MgCdZnSe3 (Cm, No. 8) | HSE | V/N: 26 A^3/atom
cubic perovskite barium metasilicate | MACE-MPA-0 (machine-learned potential) | formation energy: -2.6 eV/atom; vs experimental value: BaSiO3 (P212121): formation enthalpy -1623.6 kJ/mol, or -3.3655 eV/atom (298 K)
Ba3Sc4O9 (R-3m) | DFT-LDA | hole eff. mass (directional harmonic avg.): 1.138 m_e
chalcopyrite-type zinc tin antimonide, under uniaxial strain of -2% in the [110] direction | SOGGA | lowest ω_opt(Γ) (< 0 if imaginary): 37.59 cm⁻¹
NaErO2 (I41/amd, No. 141) | SevenNet-l3i5 (machine-learned potential) | bulk modulus: 103 GPa
LaIrAs (I41md), +1% biaxial strain in the (100) plane | PET-MAD-S 1.6 (machine-learned potential) (remark: without LO-TO splitting) | maximum zone-center phonon frequency (no LO-TO splitting): 225 cm⁻¹
WC-type niobium(III) nitride, under uniaxial strain of -1% in the [11-20] direction | PET-OMat-S (machine-learned potential) | V/N: 11 A^3/atom; vs experimental value: unstrained NbN (P-6m2): volume 10.44 Å³/atom (diffraction)
Ba2InO3F (P4/nmm, No. 129) | SevenNet-l3i5 (machine-learned potential) | formation energy: -2.5 eV/atom